How well do first-principles methods describe C6H9ClN2O6S (P21)?

Volume
- calculated, r²SCAN+rVV10: 9.6 Å³/atom
- expt.: 10.12 Å³/atom (293 K, diffraction)